At the hybrid DFT (HSE06) level, Gd2C (digadolinium carbide) in R-3m, No. 166 (-1% uniaxial strain parallel to [0001]) shows a theoretical bandgap of 0.00 eV.

According to LAK, Pb2GeO4 (lead orthogermanate) in I4/mmm, No. 139 has a theoretical bandgap of 2.11 eV.

At the HSE06@PBE level, SrBaO2 in P-6m2, No. 187 (+2% strain along [11-20], no Poisson relaxation) shows a theoretical bandgap of 4.27 eV.

According to r2SCANh, NOCl (nitrosyl chloride) in Pnma, No. 62 (pressure: 3 GPa) (remark: doubtful: the step to a band edge, which was taken from another method's bands, may not hold here) has a theoretical bandgap of 2.61 eV.

At the r2SCAN+D4 level, C4Cl6 in R-3m, No. 166 (pressure: 4.5 GPa) shows a theoretical bandgap of 3.65 eV.

At the DFT (PBEsol) level, SrRuO3 (SRO) in Pnma, No. 62 (under +0.75% shear between [100] and [010]) shows a theoretical bandgap of 0.00 eV. As measured, unstrained SrRuO3 (Pnma) has a band gap of 0 eV (a metal, no gap).

According to DFT (r2SCAN), Ca3TiN3 in Cmcm has a theoretical bandgap of 0.00 eV.

At the DFT (PBEsol) level, HgZn6Se7 in R3m shows a theoretical bandgap of 0.30 eV.

According to DFT (PBEsol), antiperovskite SnBa3O in Pm-3m, No. 221 (+1.5% uniaxial strain parallel to [001]) has a theoretical bandgap of 0.00 eV.

At the DFT (r2SCAN) level, Mn4V3Ti in Fmmm, No. 69 (remark: doubtful) shows a theoretical bandgap of 0.00 eV.

At the DD-RSH-CAM level, CH5NO2 in Pc, No. 7 (pressure: 4 GPa) shows a theoretical bandgap of 9.23 eV.

According to rev-vdW-DF2, Sn2HfSSe5 in P3m1, No. 156 (+0.75% uniaxial strain parallel to [1-100]) has a theoretical bandgap of 0.43 eV.

According to hybrid DFT (HSE06), hexagonal Gd2O3 in P-3m1 (+0.5% biaxial strain in the (10-10) plane) (remark: doubtful: the k-points may have missed a band edge, or a crossing of bands) has a theoretical bandgap of 5.53 eV. In the lab, unstrained Gd2O3 (bixbyite, Ia-3) shows a band gap of 5.3 eV.

At the HSE12 level, Sn2AgNi in P21/m, No. 11 (-4.5% uniaxial strain parallel to [010]) shows a theoretical bandgap of 0.00 eV.

According to hybrid DFT (HSE06), In6CN2 in C2/m, No. 12 (keeping the Sc6CN2 lattice) has a theoretical bandgap of 0.00 eV.

At the RS-DDH level, Zn2In2O5 in P-3m1, No. 164 shows a theoretical bandgap of 2.61 eV. In experiments on Zn2In2O5 (phase not stated), the band gap is 2.9 eV (3.6e+20 carriers per cm³).

According to DFT (r2SCAN), Al5P2Sb3 in Imm2, No. 44 has a theoretical bandgap of 0.71 eV.

At the hybrid DFT (HSE06) level, TlRbLi2Te2 in P4mm shows a theoretical bandgap of 1.92 eV.

According to DFT (r2SCAN), Ta6SiC2 in P-6, No. 174 has a theoretical bandgap of 0.00 eV.

According to SCAN, NiGa2 in P4/mmm has a theoretical bandgap of 0.00 eV.

At the TPSS level, SnPbS2 in Amm2, No. 38 (keeping the PbSnSe2 lattice) shows a theoretical bandgap of 1.08 eV. As measured, unstrained SnPbS2 (Pnma) has an optical gap of 1.05 eV.

At the rVV10 level, CoN2 in Pnnm shows a theoretical bandgap of 0.00 eV.

At the hybrid DFT (HSE06) level, Ga4Ni in P3121, No. 152 shows a theoretical bandgap of 0.00 eV.

According to HISS, LiGa3 in Pm-3m has a theoretical bandgap of 0.00 eV.

According to DFT-LDA, C6N12O16 in P21/c, No. 14 (pressure: 1 GPa) has a theoretical bandgap of 2.65 eV.

According to DFT (r2SCAN), SnV12As3 in Fm-3, No. 202 has a theoretical bandgap of 0.00 eV.

At the hybrid DFT (HSE06) level, AlNb6Sb in Pm-3, No. 200 shows a theoretical bandgap of 0.00 eV.

At the hybrid DFT (HSE06) level, YGaSnSi in P4/mmm (+2% biaxial strain in the (110) plane) shows a theoretical bandgap of 0.00 eV.

According to PBEsol+DMFT, PtPd3Ni4 in I4/mmm has a theoretical bandgap of 0.00 eV.

According to SOGGA, Ne (neon) in P63/mmc, No. 194 has a theoretical bandgap of 11.92 eV. In the lab, Ne (Fm-3m) shows a band gap of 21.7 eV (exciton series limit in absorption and reflection).

At the hybrid DFT (HSE06) level, Pt3Cu3Rh2 in C222, No. 21 (keeping the Rh2Ir3Pt3 lattice) shows a theoretical bandgap of 0.00 eV.

According to DFT (PBEsol), CuNpPO in P4/nmm, No. 129 (+2.4% uniaxial strain parallel to [001]) has a theoretical bandgap of 0.00 eV.